First-principles data

crystal; symmetry; system; functional; remark; result; experiment
Cu4In2Al2S6TeSe; P1; external pressure of 0.5 GPa; HSE06; -; "longest S–X distance (X = first-shell neighbor) 2.500 Å; volume strain ε_V -0.397 %"; -
Mg4SnS2Se3; R-3m; -; PET-OMat-S (machine-learned potential); -; bulk modulus 62 GPa; -
Ba2YAgO4; P4/mmm; -; HSE06; -; "calculated density 5.528 g/cm^3; mean nearest-neighbour (NN) spacing 2.275 Å; a-axis lattice constant 4.325 Å; c 8.597 Å; avg. NN distance at the Y site (6 neighbors) 2.206 Å"; -
Mg6S4SeTe; Cm; -; PET-OMat-S (machine-learned potential); -; ΔE_f -1.27 eV/atom; -
NaAuTe2; C2/m; +2% biaxial strain in the (001) plane; PBEsol; -; "electronic DOS in a window of about ±0.2 eV centered on the Fermi energy 0.190 states/eV per atom; average v_F 7.958 10⁵ m/s; elastic strain energy 4.093 meV per atom; average in-plane normal stress (+ tensile, − compressive) 1.077 GPa"; -
CrMoN2; P4/mmm; -; optB88-vdW; -; net magnetization 0.50 Bohr magnetons per atom; -
LaAu2Li2; I4/mmm; -; r2SCAN; -; volume per atom 21.2 Å^3/atom; -
BiInCl6; R-3; -; vdW-DF-cx; -; lowest optical phonon frequency at Γ (imaginary shown as negative) 53.15 1/cm; -
Ta3CuAu2Zn6; Cmmm; -; r2SCAN; -; bulk modulus 152 GPa; -
AsSCl; P-1; -; rVV10; -; "hole effective mass (harmonic mean over directions) 0.881 mₑ; G_Hill 9.50 GPa; Hill-averaged Young's modulus 23.87 GPa; Voigt-Reuss-Hill Poisson ratio ν_VRH 0.257"; -
UIrGa5; P4/mmm; -; r2SCAN; -; volume per atom 17.7 Å^3/atom; volume = 17.96 Å³/atom (diffraction)
ZrP2O6H2; P-3m1; -; LDA; doubtful; hole effective mass (harmonic mean over directions) 1.860 mₑ; -
MgTaRuIr; F-43m; -; HSE06; -; calculated bandgap energy 0.43 eV; -
Ba3ZrTi2O9; Pmm2; +1% biaxial strain in the (010) plane; rigid-ion Morse (force field); doubtful; "elastic strain energy 2.386 meV per atom; average in-plane normal stress (+ tensile, − compressive) 2.788 GPa"; -
TiTaCr2C4; R-3m; -; r2SCAN; doubtful: a missing or small moment may come from starting with too little spin, or none; ΔE_f -0.27 eV/atom; -
Li2TiF6; P42/mnm; -; r2SCAN; -; hole effective mass (harmonic mean over directions) 3.485 mₑ; -